First-principles data

Within DFT (PBE), Sr4Ni3Au6Hg13 (P-6m2) is found to have a cell volume per atom of 24.1 Å^3/atom.
Ca2HfZrO6 (Fm-3m) (pressure: 3 GPa) was studied in DFT (r2SCAN), where its unit-cell edge length a equals 8.139 Å, its density equals 5.494 g cm⁻³, its avg. NN distance r_NN equals 2.197 Å and its average Ca-site bond length (12 nearest neighbors) equals 2.877 Å.
Within HSE06@PBE, CsO (Immm) (at 4 GPa) is found to have a theoretical E_g (direct) of 3.613 eV.
NiAgCu4Al2 (R3m) (+0.8% [11-20] uniaxial strain) was studied in DFT (PBEsol), where its electronic density of states near the Fermi level (within about 0.2 eV) equals 0.307 states/eV per atom, its ΔE vs. the undeformed cell equals 0.080 meV per atom and its applied uniaxial stress (σ > 0 for tension) equals 0.444 GPa.
YCoGa5 (P4/mmm) was studied in PET-MAD-S 1.6 (machine-learned potential), where its lowest zone-centre optic mode frequency (negative when imaginary) equals 83.80 cm⁻¹.
Within Stillinger-Weber (force field), Hg2Zn3S4Se (R3m) (remark: without LO-TO splitting) is found to have a highest Γ-point phonon frequency of 451 cm⁻¹.
Within hybrid DFT (HSE06), SrPbTi2O6 (P4/mmm) (-3% isotropic strain within the (001) plane) is found to have a theoretical E_g of 2.96 eV. In experiments on Pb0.5Sr0.5TiO3 (alloy), the optical gap is 3.55 eV (film).
CdBi2Sb2Te7 (P3m1) (on the lattice of PbBi2Sb2Te7) was studied in HSE06@PBE, where its theoretical E_g (direct) equals 0.537 eV.
rock-salt RbBr (Fm-3m) was studied in HSE06@PBE, where its theoretical E_g (direct) equals 5.382 eV. When it is measured, the band gap is 7.2 eV.
Li2AuP (Cmcm) was studied in PET-OMAD-S (machine-learned potential), where its lowest zone-centre optic mode frequency (negative when imaginary) equals 46.50 cm⁻¹.
MnCd3O4 (Pm-3m) was studied in DFT (PBE) (remark: not the ground state), where its cell volume per atom equals 13.1 Å^3/atom.
GeSi5N8 (Pm) (-1.5% [010] uniaxial strain) was studied in DFT (PBE) (remark: doubtful), where its m_h* (harmonic average over directions) equals 1.206 mₑ.
Cu2InGaTe4 (I-4) (+3% [001] uniaxial strain) was studied in mBJ, where its theoretical E_g (direct) equals 0.847 eV. As measured, Cu2InGaTe4 (alloy, I-42d) has a band gap of 1.27 eV (film, optical absorption).
Within hybrid DFT (HSE06), Ni2In-type Rb2S (P63/mmc) is found to have a theoretical E_g of 3.17 eV.
Within DFT (r2SCAN), LiAuSb (P4_2/mmc) is found to have an electronic density of states near the Fermi level (within about 0.4 eV) of 0.377 states/eV per atom and an E − E(F-43m ordering) of 67.70 meV per atom.
Ti2W5 (Fmmm) (+1% uniaxial strain along [100]) was studied in PET-OMAD-S (machine-learned potential), where its ΔE vs. the undeformed cell equals 1.006 meV per atom and its applied uniaxial stress (σ > 0 for tension) equals 2.062 GPa.
Within optB86b-vdW, GeBi3SbTe7 (P3m1) (-1.5% isotropic strain within the (0001) plane) is found to have a theoretical E_g (direct) of 0.403 eV.
rock-salt lead telluride (Fm-3m) (-2% isotropic strain within the (001) plane) was studied in DFT (LDA), where its cell volume per atom equals 30.8 Å^3/atom. When unstrained PbTe (Fm-3m) is measured, the volume is 33.73 Å³/atom (diffraction).
calcium zirconate (P3m1) was studied in DFT (LDA), where its unit-cell edge length a equals 3.526 Å, its c-axis length equals 5.599 Å, its density equals 4.940 g cm⁻³, its avg. NN distance r_NN equals 2.123 Å, its shortest bond length from O to its first coordination sphere equals 1.981 Å and its maximum first-shell O–neighbour separation r_max equals 2.584 Å. Experimentally, CaZrO3 (perovskite type, Pnma) has a density of 4.621 g/cm³ (X-ray cell volume).
monoclinic ZrO2 (P21/c) (at 12 GPa) was studied in PET-MAD-S 1.6+D3(BJ) (machine-learned potential), where its cell volume per atom equals 10.8 Å^3/atom. When ZrO2 (P21/c) at ambient pressure is measured, the volume is 11.88 Å³/atom (diffraction).
PbNbO3 (Pm-3m) was studied in DFT (PBEsol), where its cell volume per atom equals 13.1 Å^3/atom.
Within rigid-ion Morse (force field), BaSrO2 (R-3m) (+0.75% shear, axes [0001] and [11-20]) (remark: without LO-TO splitting) is found to have a highest Γ-point phonon frequency of 437 cm⁻¹.
Within DFT (PBEsol), niobium digermanide (I4/mmm) is found to have a stiffness matrix element C13 of 79.21 GPa, a stiffness matrix element C33 of 337.2 GPa, a stiffness matrix element C44 of 157.8 GPa, a Poisson's ratio (Hill) of 0.184, a polycrystalline longitudinal sound velocity of 6.248 km s⁻¹ and a transverse elastic wave velocity in the polycrystal of 3.888 km s⁻¹.
calcite-type chromium borate (ferromagnetic) was studied in MS2, where its net magnetic moment μ equals 0.60 Bohr magnetons per atom.
NbWMo (Fmm2) (+3.6% isotropic strain within the (001) plane) was studied in DFT (PBEsol), where its unit-cell edge length a equals 3.289 Å, its b-axis length equals 4.675 Å, its c-axis length equals 13.04 Å, its density equals 12.35 g cm⁻³, its avg. NN distance r_NN equals 2.693 Å and its shortest bond length from Nb to its first coordination sphere equals 2.749 Å.
Within HSE06@PBE, hydrogen bromide phase III is found to have a theoretical E_g (direct) of 5.874 eV.
Within PET-OMat-S (machine-learned potential), YScN2 (P4/mmm) is found to have an enthalpy of formation of -1.80 eV per atom.
Within DFT (PBEsol), FeRhNi2 (R-3m) (remark: doubtful) is found to have an avg. NN distance r_NN of 2.491 Å, a c-axis length of 24.62 Å and an average Rh-site bond length (12 nearest neighbors) of 2.571 Å.
YSc3Ga2N6 (Pmm2) was studied in PET-MAD-S 1.6+D3(BJ) (machine-learned potential), where its cell volume per atom equals 11.2 Å^3/atom.
AgAsO2 (C2) (+1.5% strain along the [001] axis, no transverse cell relaxation) was studied in DFT (PBEsol), where its theoretical E_g (direct) equals 2.439 eV.
Ti6CN5 (P2/m) was studied in DFT (r2SCAN), where its shortest bond length from N to its first coordination sphere equals 2.115 Å and its maximum first-shell N–neighbour separation r_max equals 2.150 Å.
TiTaS3Te (P3m1) was studied in DFT (LDA) (remark: doubtful: it includes the strain energy of another functional's geometry), where its enthalpy of formation equals -1.11 eV per atom.